DFT results

When the (100) face of Ga$_{2}$S$_{3}$ in Imm2 (d$_{slab}$ = 12.6 Å) is calculated with r²SCAN, the E$_{vac}$ − E$_{VBM}$ is 6.2 eV.
In the lab, BaSe (cubic, Fm-3m) shows an ionisation energy of 4.7 eV (298 K, photoelectric threshold). When the (001) face of rock-salt BaSe in Fm$\bar{3}$m (d$_{slab}$ = 6.6 Å) is calculated with TPSS, the E$_{vac}$ − E$_{VBM}$ is 4.2 eV.
When the (11$\bar{2}$0) face of MnZn$_{4}$Se$_{5}$ in R3m (d$_{slab}$ = 6.1 Å) is calculated with r²SCAN, the E$_{vac}$ − E$_{VBM}$ is 5.5 eV.
When the (001) surface of CdSnO3 in C2/m (7.0 Å film) is calculated with GGA-PBE, the E$_{vac}$ − E$_{VBM}$ is 7.7 eV.
Experiment gives the (110) surface of ZnS (F-43m) an ionisation energy of 7.5 eV ((110) face, photoemission). We ran revPBE+D3 on the (110) face of zinc-blende ZnS (d$_{slab}$ = 3.8 Å) and found that its E$_{vac}$ − E$_{VBM}$ is 6.1 eV.
We ran GGA-PBE on a (0001) film of AlN (about 15 Å thick, with Ga for the outermost Al) and found that its E$_{vac}$ − E$_{VBM}$ is 4.7 eV.
We ran GGA-PBEsol on the (100) face of MgZnHgTe$_{3}$ in Imm2 (d$_{slab}$ = 8.9 Å) and found that its E$_{vac}$ − E$_{VBM}$ is 5.2 eV.
We ran HSE06@PBE on the (101) face of tetragonal TlInSe$_{2}$ (d$_{slab}$ = 10.4 Å) and found that its E$_{vac}$ − E$_{VBM}$ is 5.1 eV.